Task: estimate the r²SCAN result for LaMgAuP2 (space group P3m1).
Answer: shear modulus 41 GPa and Young's modulus 106 GPa

Task: estimate the r²SCAN result for Bi₄WSi₅O₁₈ (space group Pm).
Answer: volume 14.1 Å³/atom

Task: estimate the HSE06 result for cubic double perovskite strontium aluminum niobate.
Answer: calculated least direct gap 4.51 eV

Q: What does r²SCAN give for TaVC (space group P2₁/m)?
A: The formation energy is -0.57 eV/atom.

Q: What does HSEsol give for SrCa₇Sc₁₆Se₃₂ (space group C2/m)?
A: The formation energy is -2.04 eV/atom.

Task: estimate the r²SCAN result for TiSn₁₅O₃₂(010) surface (space group Fmmm).
Answer: surface energy 1.38 J/m2

Q: What does r²SCAN give for Hf₂Zr₃N₄(10-12) surface (space group P-3m1)?
A: The surface energy is 1.92 J/m2.

Task: estimate the a hybrid's calculation of manganese's light (HSE06 ΔSCF on r2SCAN+U's structure, scaled to measurement) result for double perovskite Sr₂CaWO₆ (space group P2₁/c).
Answer: energy of Mn²⁺'s emission 1.886 eV

Task: estimate the GGA-PBEsol result for Au7Hg (space group Fm-3m).
Answer: formation energy 0.01 eV/atom

Task: estimate the r2SCAN+rVV10 result for the (11-1) surface of MgAl(HAsO4)(AsO4)·2H2O (space group P21).
Answer: surface energy 0.80 J/m2

Q: What does r²SCAN give for BaRhAgH₆ (space group F-43m)?
A: The calculated band gap is 3.18 eV.

Task: estimate the r2SCAN+rVV10 result for C₆H₁₈B₁₀O₂ (space group P-1).
Answer: density 1.26 g/cm³, energy above competing phases 174 meV/atom and cohesive energy 4.63 eV/atom